Calculated properties

tetragonal Co-Be compound Co2Be in I4/mmm
functional: DFT-r2SCAN
mean energy of a set of vacancies: 1.72 eV

orthorhombic BaSm2O4 (barium samarium oxide) in Pnma, (100) surface
functional: DFT-r2SCAN
surface energy: 0.92 J/m2

rhombohedral Cs4SrSn3Se9 (cesium strontium tin selenide) in R3
functional: DFT-r2SCAN
net magnetic moment: 0.00 μB/atom

rhombohedral GeSb2Se4 in R3m
functional: r2SCAN+D4
density: 5.74 g/cm³
energy above competing phases: 44 meV/atom

trigonal molybdenum sulfoselenide (MoSeS) in P-3m1, carbon-on-sulfur substitution
functional: r2SCAN+rVV10, against HSE06's band edges
defect's acceptor level, above the valence-band top: 0.87 eV
defect's deepest level, from the nearer band edge: 0.42 eV
peak of the defect's emission: 0.85 eV
defect's classical barrier to capture: 6.62 eV

YTa3N6 in P21/m, Mo on Ta's site
functional: the study of a defect in HSE06 (with r2SCAN's lattice and size correction)
defect's donor level by HSE06, below the conduction-band bottom: 0.12 eV
defect's acceptor level by HSE06, above the valence-band top: 1.22 eV
defect's deepest level by HSE06, from the nearer band edge: 0.12 eV

Li2CuGa2 in R-3m, neutral Li vacancy
functional: r2SCAN with the RPA's correction
energy of a vacancy of the least electronegative element with the RPA's correction: 0.45 eV

rhombohedral KErTe2 (potassium erbium telluride) in R-3m
functional: the study of doping limits (r2SCAN+rVV10, against HSE06's band edges)
n-type doping limit below the conduction-band bottom: -0.75 eV
p-type doping limit above the valence-band top: -0.49 eV
lower doping limit: -0.75 eV

monoclinic Na3Mn2SbO6 in C2/m
functional: DFT-r2SCAN
volume: 11.6 Å³/atom
experiment: volume 11.72 Å³/atom (298 K, diffraction)

rhombohedral CoSc7Cl12 (cobalt scandium chloride) in R-3
functional: r2SCAN+rVV10
net magnetic moment: 0.00 μB/atom

monoclinic CsPI3 in P2_1/c
functional: r2SCAN+rVV10
shear modulus: 5 GPa
Young's modulus: 13 GPa

ScVO4 in P2/c, (010) surface, on: anion
functional: r2SCAN+U
adsorption energy of H on an anion: -0.72 eV

triclinic Na3Mn5Ge6O20 in P-1
functional: r2SCAN+U
largest atomic moment: 4.21 μB
magnetisation: 0.00 T
lead of parallel spins over the best other order: -8 meV per magnetic atom

hexagonal LuGaO3 (lutetium gallium oxide) in P6_3cm
functional: DFT-HSE06
theoretical least direct gap: 4.60 eV
theoretical band gap with spin-orbit coupling: 4.56 eV

CaMg2P2 in P-3m1
functional: DFT-HSE06
theoretical least direct gap: 3.19 eV

orthorhombic Ni-Rh compound NiRh2 in Immm
functional: DFT-r2SCAN
largest atomic moment: 0.82 μB
magnetisation: 0.51 T
size of the spin polarisation at Fermi level: 21 %
lead of parallel spins over the best other order: 6 meV per magnetic atom

tetragonal ordered Mg0.5Cd0.5Se in P-4m2
functional: DFT-HSE06
theoretical least direct gap: 2.50 eV

tetragonal NiBe3Cd4Sn8P16 in I-4
functional: DFT-r2SCAN
shear modulus: 36 GPa
Young's modulus: 93 GPa

rhombohedral Sc-Rh-Ga compound Sc3Rh4Ga (11-20) surface in R-3m
functional: the study of adsorption in HSE06+D4 (starting from r2SCAN's structures)
adsorption energy of O by HSE06+D4: -1.94 eV

orthorhombic Gd-Ni-Al compound GdNiAl2 in Cmcm
functional: r2SCAN, for its lowest face
surface energy: 1.32 J/m²
work function: 2.72 eV

triclinic BaBS3 in P1
functional: r2SCAN+rVV10
shear modulus: 13 GPa
Young's modulus: 34 GPa

cubic Ag3TaS4 (silver tantalum sulfide) in P-43m
functional: an optimally tuned hybrid with spin-orbit coupling
theoretical band gap: 3.27 eV

Y16C28O in P1, no spin
functional: DFT-r2SCAN
volume: 14.3 Å³/atom

tetragonal Fe5AlSi4 (iron aluminum silicide) in P4/mmm, interstitial oxygen
functional: DFT-r2SCAN
binding energy of one added O atom: 0.27 eV
volume that one added O atom takes up: 7.9 Å³
change of the cell's net moment with one O atom added: 0.74 μB

trigonal CoPdSb2 (cobalt palladium antimonide) in P-3m1
functional: DFT-r2SCAN
density: 9.16 g/cm³
energy above competing phases: 42 meV/atom
cohesive energy: 3.70 eV/atom
states at Fermi level: 0.47 per eV per atom

bcc gold
functional: DFT-r2SCAN
density: 18.56 g/cm³
energy above competing phases: 22 meV/atom
cohesive energy: 3.37 eV/atom
states at Fermi level: 0.27 per eV per atom
experiment: Au (Fm-3m): cohesive energy 3.83 eV per atom (with the zero-point energy taken out); Au (fc cubic, Fm-3m): density 19.3 g/cm³ (293 K)

monoclinic HfNbC2 (hafnium niobium carbide) in C2/m, (31-1) surface
functional: RPBE
remark: on (31−1), C next to C, Hf and Nb, O to Nb
barrier to splitting gaseous CO in RPBE: 1.49 eV
barrier to splitting adsorbed CO in RPBE: 1.98 eV
transition-state energy for splitting CO in RPBE: 1.487 eV

monoclinic Li5TaO5 (lithium tantalum oxide) in C2/m, iridium-on-tantalum substitution
functional: r2SCAN, against HSE06's band edges
defect's donor level, below the conduction-band bottom: 3.54 eV
defect's acceptor level, above the valence-band top: 2.70 eV
defect's deepest level, from the nearer band edge: 2.67 eV
peak of the defect's emission: 1.75 eV
defect's classical barrier to capture: 0.81 eV

rhombohedral Li2BaMg2Ge2 (lithium barium magnesium germanide) in R-3m
functional: r2SCAN+rVV10
formation energy: -0.51 eV/atom

orthorhombic Ba3VO6 (barium vanadium oxide) in Cmc2_1
functional: r2SCAN+U
formation energy: -2.80 eV/atom

tetragonal ordered BeSe0.5S0.5 (100) surface in P-4m2
functional: DFT-r2SCAN
surface energy: 0.61 J/m2

triclinic BaCaNdBiO6 in P-1
functional: DFT-r2SCAN
remark: 4f levels left out
theoretical band gap: 2.47 eV